First-principles data

r²SCAN predicts that the (110) surface of Ag8In [I4/mmm] has a surface formation energy of 0.92 J/m^2.

r²SCAN predicts that ThHf2Fe9 [R-3m] has a bulk modulus of 144 GPa.

Ziman's formula (on r²SCAN's electron-phonon coupling, with PBEsol's spin-orbit correction) predicts that Ta2Mo2C3 [No. 12] has a relative increase in electron-phonon resistivity with temperature at room temperature in r²SCAN (spin-orbit correction included, if any) of 0.398 % per K.

r²SCAN predicts that GaTiTaO6 [No. 102] has a bulk modulus of 236 GPa.

Meep, on r²SCAN predicts that TaNb2Ga [Cmmm] has a dense L/S contrast of the mask of 90.6 % and a mask ΔBF between two pitches of 10.9 nm.

r²SCAN with the gap of HSE06, with independent particles predicts that zinc silicate phase III has an imaginary part of the film's refractive index at 532 nm of 0.00 and an optical constant n of the film at a wavelength of 532 nm of 1.70.

r²SCAN gives Mn2RhSn3 [No. 65] a density of 7.85 g/cm^3, an energy relative to the most stable decomposition products of -10 meV/atom, a cohesive energy of 3.83 eV per atom and a density of states at the Fermi energy of 0.37 per eV per atom.

DD-r²SCANH with spin-orbit coupling gives Li2Ta4O11 [R-3c] a bandgap difference (lowest direct − fundamental, DD-r2SCANH) of 0.24 eV.

Meep, on r²SCAN gives FeIr6Ga5 [No. 71] a dense L/S contrast of the mask of 99.3 % and a mask ΔBF between two pitches of 7.8 nm.

HSE gives gamma-bismuth tungstate a computed Eg (direct) of 3.37 eV and a computed band gap in the presence of spin-orbit coupling of 3.35 eV.

HSE gives Ag2FeSiSe4 [No. 31] a computed Eg (direct) of 2.03 eV.

DD-r²SCANH with spin-orbit coupling predicts that PbNb2O6 [C2/c] has a bandgap difference (lowest direct − fundamental, DD-r2SCANH) of 0.02 eV.

Boltzmann equation in r²SCAN gives Cu2CdSiTe2S2 [No. 42] (temperature: 300) a κl,avg at room temperature (r²SCAN) of 2.29 W m-1 K-1, a smallest principal value of the lattice thermal conductivity tensor at room temperature from the Boltzmann transport equation with r²SCAN of 1.87 W m-1 K-1, a ratio of κL in the most conductive direction to that in the least conductive at room temperature (Boltzmann transport, r²SCAN) of 1.39, an average relative linewidth ⟨Γ/ω⟩ at room temperature from the r2SCAN phonon Boltzmann equation of 3.44 % and a r2SCAN BTE coherent share of κ_lat at room temperature of 3.82 %.

r²SCAN predicts that TlAs [No. 12] has an average volume per atom of 28.6 Å^3/atom.

G0W0 from r²SCAN gives Ba2Ca2Sb2S [No. 139] a G0W0 Fermi surface complexity factor for holes of 2.2, a hole mass mh at the G_0W_0 level (min. over directions) of 0.26 m₀, a G₀W₀ quasiparticle hole mass in the direction of largest mass of 1.47 m₀, an assured Nv*K* for holes from single-shot GW of 2.1 and an assured DOS mass md* for holes from G₀W₀ of 0.55 m₀.

r²SCAN gives ScRuZn2 [Fm-3m] a magnetic moment of 0.00 μB per atom.

Boltzmann equation in r²SCAN gives RuGa2 [No. 70] a r2SCAN BTE coherent share of κ_lat at room temperature of 3.44 %, a ratio of κL in the most conductive direction to that in the least conductive at room temperature (Boltzmann transport, r²SCAN) of 1.74, a smallest principal value of the lattice thermal conductivity tensor at room temperature from the Boltzmann transport equation with r²SCAN of 5.96 W m-1 K-1, an average relative linewidth ⟨Γ/ω⟩ at room temperature from the r2SCAN phonon Boltzmann equation of 1.14 % and a κl,avg at room temperature (r²SCAN) of 7.5 W m-1 K-1. When it is measured, the thermal conductivity is 7 W/(m K) (polycrystal, 95% dense, 295 K, laser flash).

r²SCAN predicts that LiNbO2 [P63/mmc] has a high-frequency dielectric constant ε∞ (r2SCAN) of 8.26.

r²SCAN predicts that Zr5TaC6 [No. 12] has an average volume per atom of 12.7 Å^3/atom.

r²SCAN predicts that BaIrGa6 [No. 123] has a shear modulus G of 37 GPa and a modulus of elasticity of 96 GPa.

r²SCAN's bands fitted to HSE06's (with spin-orbit coupling) predicts that AgCuCdSiTe4 [No. 82] has an Eg used (HSE06+SOC) of 0.92 eV.

BSE on r²SCAN gives monoclinic indium germanate an O K-edge XLD of 1.26 Mb and an E_CBM − E_peak for the first O K-edge XANES peak (BSE) of -1.5 eV.

r²SCAN gives iron disilicide [No. 64] a maximum directional lattice thermal conductivity at room temperature from the Boltzmann transport equation with r2SCAN of 27.21 W m-1 K-1.

HSE gives CaGeTe2 [P4/mmm] a computed Eg (direct) of 1.07 eV, a computed band gap in the presence of spin-orbit coupling of 0.94 eV, a density of 5.15 g/cm^3 and an energy relative to the most stable decomposition products of 80 meV/atom.